{"formula": "Mg1 O4 Se1", "sg": "Cmcm, orthorhombic", "xc": "MACE-MPA-0 (machine-learned potential)", "heat of formation [eV/atom]": -1.58, "lab value": "Mg1 O4 Se1 (phase not stated): formation enthalpy -968.51 kJ/mol (298 K)"}
{"formula": "cubic ScN", "xc": "PBE", "remark": "doubtful: it includes the strain energy of another functional's geometry", "heat of formation [eV/atom]": -1.95, "lab value": "formation enthalpy -75 kcal/mol (298 K)"}
{"formula": "cubic GaN", "xc": "PBEsol", "heat of formation [eV/atom]": -0.58, "lab value": "GaN (P63mc): formation enthalpy -160 kJ/mol (298 K, thermochemical tables)"}
{"formula": "Sn3S2Se4", "sg": "Cm", "xc": "r2SCAN+D3(BJ)", "heat of formation [eV/atom]": -0.48}
{"formula": "ilmenite NiTiO3", "sg": "R-3", "xc": "PBEsol", "remark": "doubtful: it includes the strain energy of another functional's geometry", "heat of formation [eV/atom]": -2.10, "lab value": "formation enthalpy -1201 kJ/mol (298 K)"}
{"formula": "Br1 Cl1 N2 Zr2", "sg": "R3m, rhombohedral", "xc": "SCAN", "remark": "doubtful: it includes the strain energy of another functional's geometry", "heat of formation [eV/atom]": -2.08}
{"formula": "ScInO3", "sg": "R3c", "xc": "r2SCAN", "remark": "doubtful: it includes the strain energy of another functional's geometry", "heat of formation [eV/atom]": -2.84}
{"formula": "L12 TaCo3", "sg": "Pm-3m, cubic", "xc": "PBE", "remark": "doubtful: it includes the strain energy of another functional's geometry", "heat of formation [eV/atom]": -0.19}
{"formula": "Ag1 Au1 Pd2 Sn2", "sg": "P-3m1, trigonal", "xc": "LDA", "remark": "doubtful: it includes the strain energy of another functional's geometry", "heat of formation [eV/atom]": -0.30}
{"formula": "B1 ScSb", "xc": "PET-OMat-S (machine-learned potential)", "heat of formation [eV/atom]": -0.93, "lab value": "formation enthalpy -224 kJ/mol (298 K, direct synthesis calorimetry)"}
{"formula": "CsAg3S2", "sg": "C2/m", "xc": "PBEsol", "heat of formation [eV/atom]": -0.42}
{"formula": "Mg1 O2 Zn1", "sg": "C2/m, monoclinic", "xc": "LDA", "remark": "doubtful: it includes the strain energy of another functional's geometry", "heat of formation [eV/atom]": -2.19}
{"formula": "As1 Ga2 I1", "sg": "Cm, monoclinic", "xc": "rVV10", "heat of formation [eV/atom]": -0.29}
{"formula": "Ge1 Mg1 S4 Zn1", "sg": "Imma, orthorhombic", "xc": "r2SCAN", "heat of formation [eV/atom]": -0.76}
{"formula": "Cd2 Hg1 S5 Zn2", "sg": "Cm, monoclinic", "xc": "PBE", "heat of formation [eV/atom]": -0.58}
{"formula": "Ge1 O4 Ti1", "sg": "Cmmm, orthorhombic", "xc": "PBEsol", "heat of formation [eV/atom]": -2.45}
{"formula": "Br2 Cl1 Cs1 Ge1", "sg": "Cm, monoclinic", "xc": "PBE", "heat of formation [eV/atom]": -1.29}
{"formula": "BiSbTe3", "sg": "R3m", "case": "sheet, 1 layer", "xc": "PET-OMAD-S+D3(BJ) (machine-learned potential)", "heat of formation [eV/atom]": -0.02}
{"formula": "LiMnAs", "sg": "P4/nmm", "xc": "MACE-MPA-0 (machine-learned potential)", "remark": "not the ground state", "heat of formation [eV/atom]": -0.34}
{"formula": "spinel ZnGa2O4", "xc": "SevenNet-0 (machine-learned potential)", "heat of formation [eV/atom]": -1.81}
{"formula": "I1 O3", "sg": "P-1, triclinic", "xc": "PBE+D3(BJ)", "remark": "doubtful", "heat of formation [eV/atom]": -0.29}
{"formula": "Bi1 Sb1 Se1 Te2", "sg": "C2/m, monoclinic", "xc": "PBE+D4", "heat of formation [eV/atom]": -0.25}
{"formula": "YAgAu3In", "sg": "R3m", "xc": "PBEsol", "remark": "doubtful: it includes the strain energy of another functional's geometry", "heat of formation [eV/atom]": -0.44}
{"formula": "NaCl-type AlAs", "xc": "rSCAN", "remark": "doubtful: it includes the strain energy of another functional's geometry", "heat of formation [eV/atom]": -0.28, "lab value": "AlAs (F-43m): formation enthalpy -27.8 kcal/mol, or -0.603 eV/atom (298 K)"}
{"formula": "TiMoS4", "sg": "Cm", "case": "sheet, 1 layer", "xc": "LDA", "remark": "doubtful: it includes the strain energy of another functional's geometry", "heat of formation [eV/atom]": -1.09}
{"formula": "Bi1 Ge1 Sc1 Te4", "sg": "R3m, rhombohedral", "case": "two-dimensional structure, layer count 1", "xc": "r2SCAN+rVV10", "heat of formation [eV/atom]": -0.54}
{"formula": "Co2 Si2 V1 Zr1", "sg": "Pmn21, orthorhombic", "xc": "MACE-MPA-0 (machine-learned potential)", "heat of formation [eV/atom]": -0.71}
{"formula": "Bi2TeSSe", "sg": "Pm", "xc": "RPBE+D3", "heat of formation [eV/atom]": -0.33}
{"formula": "rock-salt NaF", "sg": "Fm-3m", "xc": "r2SCAN+D3(BJ)", "remark": "doubtful: it includes the strain energy of another functional's geometry", "heat of formation [eV/atom]": -3.04, "lab value": "formation enthalpy -135.95 kcal/mol (291 K)"}
{"formula": "Hf1 K1 O6 Sc1 Sn1", "sg": "Pm, monoclinic", "xc": "PBE", "heat of formation [eV/atom]": -2.55}
{"formula": "Lu2 O7 Si2", "sg": "C2/m, monoclinic", "xc": "PBE", "heat of formation [eV/atom]": -3.21}
{"formula": "Li2 O6 Sb1 Ta1", "sg": "R-3, rhombohedral", "xc": "PBE", "heat of formation [eV/atom]": -2.15}